First-principles data

When La1 O6 Sc2 Y1 [R32, rhombohedral] is calculated with HSE06, the theoretical direct band gap is 5.637 eV. We ran BLYP on O5 Ta1 V1 [Pnma, orthorhombic] (ε_biax = -1.2% in the (001) plane) and found that its theoretical band gap Eg is 2.1 eV. When ScInN2 [Pna21] is calculated with PET-OMAD-S (machine-learned potential) (remark: without LO-TO splitting), the highest-frequency Γ mode without LO–TO splitting is 605 cm⁻¹. We ran PBEsol on La1 Pt5 [P6/mmm, hexagonal] and found that its a-axis lattice constant is 5.383 angstrom, its unit cell dimension c is 4.376 angstrom, its density is 16.85 g/cm^3, its average nearest-neighbor distance ⟨dNN⟩ is 2.754 angstrom, its shortest Pt nearest-neighbour distance is 2.683 angstrom and its longest Pt–X distance (X = first-shell neighbor) is 2.691 angstrom. Experiment gives it a = 5.393, c = 4.388 Å. When Ba2CuFe2O5 [Immm] is calculated with r2SCAN, the net spin moment is 0.0 μ_B/atom. When W [Fm-3m, cubic] is calculated with GFN1-xTB (tight binding) (remark: doubtful: the cell is unstable against strain in DFT), the shear modulus (VRH average) is 31.14 GPa, the polycrystalline Young's modulus (Hill) is 90.14 GPa, the elastic tensor component C11 is 293.4 GPa, the elastic tensor component C12 is 283.4 GPa, the elastic tensor component C44 is 81.31 GPa and the isotropic Poisson ratio (VRH) is 0.448. As measured, W (Im-3m) has a shear modulus of 160.6 GPa (293 K) and a Poisson's ratio of 0.279 (300 K). As measured, W (bcc, Im-3m) has a Young's modulus of 415 GPa. We ran PET-MAD-S 1.6+D3(BJ) (machine-learned potential) on Ge1 Mg4 Si1 [P4/mmm, tetragonal] (remark: without LO-TO splitting) and found that its highest-frequency Γ mode without LO–TO splitting is 347 cm⁻¹. We ran r2SCAN on Ge1 N8 Si3 Sn1 Zr1 [R3m, rhombohedral] (-1.2% [0001] uniaxial strain) and found that its a-axis lattice constant is 5.842 angstrom, its unit cell dimension c is 14.54 angstrom, its density is 5.551 g/cm^3, its average nearest-neighbor distance ⟨dNN⟩ is 1.909 angstrom, its shortest Ge nearest-neighbour distance is 1.873 angstrom and its longest Ge–X distance (X = first-shell neighbor) is 1.873 angstrom. When MgCdZn2O4 [Pm] is calculated with LDA, the theoretical direct band gap is 0.647 eV. We ran PBEsol on Ag1 Ga1 Se1 Te1 [P4mm, tetragonal] and found that its average volume per atom is 21 Å^3/atom. We ran optB88-vdW on 2H-WSe2 [P6_3/mmc, hexagonal] and found that its shear modulus (VRH average) is 32.57 GPa, its polycrystalline Young's modulus (Hill) is 79.51 GPa, its elastic tensor component C11 is 180.9 GPa, its elastic tensor component C12 is 38.46 GPa and its elastic tensor component C13 is 10.67 GPa. When WSe2 (P63/mmc) is measured, the Young's modulus is 258.6 GPa (monolayer). When K3SbTe4 [R3c] is calculated with PET-OMAD-S+D3(BJ) (machine-learned potential) (remark: doubtful), the bulk modulus is 25 GPa. We ran r²SCAN+SOC on Bi2 Th1 [P4/nmm, tetragonal] (pressurized to 2 GPa) and found that its average volume per atom is 31 Å^3/atom. Experiment gives Bi2 Th1 (P4/nmm) at ambient pressure a volume of 31.27 Å³/atom (diffraction). When N2 Ta1 V1 [Pmm2, orthorhombic] is calculated with r2SCAN, the E_f is -1.3 eV per atom. When IrNiSi [F-43m] is calculated with PBEsol (remark: doubtful: the cell is unstable against strain in DFT), the elastic tensor component C11 is 224.6 GPa, the elastic tensor component C12 is 219.2 GPa and the elastic tensor component C44 is -33.25 GPa. We ran PBE on a 2D sheet of Cl2 Ni1 (in the unit cell of ZnCl2) (remark: without LO-TO splitting) and found that its highest-frequency Γ mode without LO–TO splitting is 249 cm⁻¹.